Calculated properties

* orthorhombic Ga4Al2P5As (space group Pmm2), neutral Ga-on-P antisite (GaP) (site 2 of 5), 48-site supercell: DFT-PBEsol (remark: doubtful: the moment doesn't fit the electron count, so bands are partly filled on this k-mesh) cell spin magnetic moment 0.751 μ_B, largest local spin magnetic moment μ_spin 0.072 μ_B
* (11-20) rhombohedral GeSnSTe surface (space group R3m), slab thickness = 4.2 Å: HSE06@PBE ionisation energy 5.22 eV
* trigonal Mg3Cd3S3Te2Se (space group P31m), neutral Te-on-S antisite (TeS), 36-site supercell, all Δμ = 0 relative to the elemental phases: DFT-PBE formation energy 0.61 eV
* orthorhombic SnGe3 (space group Fmm2), Ga-on-Sn substitution (GaSn), substitution level 1/8: AM05 electronic density of states near the Fermi level (within about 0.4 eV) 0.119 states/eV per atom
* B20 ruthenium monosilicide, neutral Ru vacancy (VRu), 32-site supercell: PBE0 theoretical largest gap near E_F 0.767 eV, theoretical electronic gap between occupied and empty levels 0.000 eV; vs measured: undoped RuSi (P213): band gap = 0.31 eV (activated resistivity)
* (110) zinc-blende indium(III) antimonide surface, slab thickness = 13.8 Å: PET-OMat-S (machine-learned potential) E_surf 0.35 J m-2
* cubic B4PN3 (space group P-43m): GFN1-xTB (tight binding) empirical-model Hv 36.34 GPa, polycrystalline longitudinal elastic wave velocity v_l 13.70 km s⁻¹, polycrystalline shear wave velocity 8.582 km s⁻¹, Debye temperature Θ_D from the average sound velocity 1445 K
* hexagonal NbC (niobium monocarbide) (space group P6_3/mmc), (10-10) slab, slab thickness = 5.4 Å: MACE-MPA-0 (machine-learned potential) E_surf 2.34 J m-2; vs measured: NbC (Fm-3m): mean surface energy = 2.35 J/m²
* (010) orthorhombic ZrSiC2 surface (space group Pmc2_1), slab thickness = 6.2 Å: DFT-PBEsol (remark: doubtful: it includes the strain energy of another functional's geometry) E_surf 2.07 J m-2
* triclinic MnBi2Se2Te2 (space group P1), neutral Mn-on-Bi antisite (MnBi) (site 2 of 2), 28-site supercell: rVV10 average displacement of first-nearest-neighbor atoms away from the defect site -0.107 Å, max. displacement of host atoms 0.591 Å
* (11-20) rhombohedral Ge2Si3C3Sn2 surface (space group R3m), slab thickness = 3.6 Å: DFT-PBE conduction band minimum below the vacuum level 4.03 eV
* InGaTe2 (space group P63mc), sheet, 3 layers: PBE+D4 theoretical E_g^dir 0.719 eV
* NiAs-type SnCu (space group P63/mmc), (10-10) surface, 10.6 Å film: DFT-PBE work function Φ 4.20 eV
* hexagonal LaGa2 (space group P6/mmm), neutral N at an interstitial site (N_i), 24-atom supercell, Ga-rich conditions: DFT-PBEsol formation energy -1.04 eV
* cubic Eu4Se3S (space group Pm-3m): DFT-PBE largest local spin magnetic moment μ_spin 7.035 μ_B
* monoclinic Ge2Si (space group Pm): r2SCAN+rVV10 theoretical largest gap near E_F 0.736 eV, theoretical electronic gap between occupied and empty levels 0.736 eV
* monoclinic GaAl4P4As (space group Cm): DFT-PBE lattice parameter a 13.02 Å, lattice constant b 3.928 Å, lattice constant c 9.613 Å
* cubic ZrAgCu4 (space group F-43m): DFT-PBEsol (remark: doubtful: the k-mesh, or the interpolation on it, may be too coarse) electronic density of states near the Fermi level (within about 0.4 eV) 0.456 states/eV per atom
* double perovskite Ba2ScTaO6 (space group Fm-3m): SevenNet-l3i5 (machine-learned potential) formation energy -3.19 eV/atom
* FeSbAs (space group Pmn21), (100) surface, 7.6 Å film: DFT-r2SCAN (remark: doubtful: it includes the strain energy of another functional's geometry) E_surf 1.31 J m-2
* TiSi (space group Cmmm), (100) surface, 7.3 Å film: DFT-PBEsol mean nearest-neighbour distance 2.622 Å, separation of the film's two opposite outermost atomic planes 5.491 Å, smallest interatomic separation 2.591 Å
* orthorhombic Ti2GeO6 (space group C222): MACE-MPA-0 (machine-learned potential) mean atomic volume 19.2 Å3/atom
* SnSiO4 (space group C2221), (110) surface, 10.2 Å film: DFT-r2SCAN ionisation energy 8.74 eV
* rhombohedral PbSnO3 (lead metastannate) (space group R3c), neutral Sn-on-Pb antisite (SnPb), 30-site supercell, all Δμ = 0 relative to the elemental phases: DFT-PBEsol formation energy 0.23 eV